We ran GFN1-xTB (tight binding) on Ge3Si (P-4m2) and found that its cell volume per atom is 23.7 Å³/atom.
We ran DFT-PBEsol on ordered K0.5Rb0.5CdF3 (Fm-3m) and found that its cell volume per atom is 17.1 Å³/atom.
We ran PET-OMAD-S (machine-learned potential) on Al2GaSb2As (P3m1) and found that its cell volume per atom is 26.8 Å³/atom.
When orthorhombic sodium chromate (Cmcm) is calculated with DFT-PBE (remark: doubtful), the cell volume per atom is 14.3 Å³/atom. Experiment gives it a volume of 13.84 Å³/atom (diffraction).
When AlGaScY2N5 (Cm) is calculated with PET-OMAD-S (machine-learned potential), the cell volume per atom is 11.7 Å³/atom.
We ran SevenNet-l3i5 (machine-learned potential) on CoGe3 (P42/mnm) and found that its cell volume per atom is 17.2 Å³/atom.
We ran SevenNet-l3i5 (machine-learned potential) on Pb2HfTiO6 (Pmm2) (-1% biaxial strain in the (001) plane) and found that its cell volume per atom is 14.0 Å³/atom.
When CsCl-type FeCo is calculated with DFT (LDA), the cell volume per atom is 10.6 Å³/atom. In the lab, it shows a volume of 11.66 Å³/atom (diffraction).
When Hf3ZrNb2N6 (P3m1) is calculated with PET-OMat-S (machine-learned potential), the cell volume per atom is 11.5 Å³/atom.
When MoTiN2 (P-6m2) is calculated with PET-OMat-S (machine-learned potential), the cell volume per atom is 9.8 Å³/atom.
We ran SevenNet-l3i5 (machine-learned potential) on CuIrV2Sc2 (P4/mmm) and found that its cell volume per atom is 16.4 Å³/atom.
When PdH (Fm-3m) is calculated with MACE-MPA-0 (machine-learned potential), the cell volume per atom is 9.0 Å³/atom. When it is measured, the volume is 8.12 Å³/atom (diffraction).
We ran DFT (LDA) on Hf3Zr4N7 (C2/m) (+3% biaxial strain in the (100) plane) and found that its cell volume per atom is 11.8 Å³/atom.
When beta-Li2SO4 (P21/c) is calculated with SevenNet-l3i5 (machine-learned potential), the cell volume per atom is 12.3 Å³/atom. Experimentally, it has a volume of 11.70 Å³/atom (diffraction).
When Pb2HfBa3O9 (P4/mmm) is calculated with DFT-r2SCAN, the cell volume per atom is 15.3 Å³/atom.
When Ti2HfBa3O9 (P4/mmm) (uniaxial [001] strain of +2%) is calculated with MACE-MPA-0 (machine-learned potential), the cell volume per atom is 13.9 Å³/atom.
When VPbS2 (P63/mmc) is calculated with AM05, the cell volume per atom is 19.7 Å³/atom.
We ran PET-OMat-S (machine-learned potential) on SnZrH2 (Pmm2) (remark: doubtful: it relaxed to a cell whose proportions differ from the given one's by over 8%) and found that its cell volume per atom is 14.9 Å³/atom.
When Al2Cd3O6 (R3m) is calculated with DFT-PBEsol, the cell volume per atom is 12.5 Å³/atom.
We ran DFT-PBEsol on Ti2WVO8 (Pmmm) and found that its cell volume per atom is 10.4 Å³/atom.
When ordered Cd0.625Zn0.375S0.5Se0.5 (Cm) is calculated with DFT-r2SCAN, the cell volume per atom is 24.8 Å³/atom.
We ran PBE+D3(BJ) on AlIn2P2Sb (P3m1) and found that its cell volume per atom is 26.7 Å³/atom.
We ran DFT-r2SCAN on CuGaOTe (R3m) (at 2 GPa) and found that its cell volume per atom is 15.8 Å³/atom.
When MgZnSi2O6 (R3) (-1.2% uniaxial strain along [11-20]) is calculated with DFT-PBEsol, the cell volume per atom is 8.9 Å³/atom.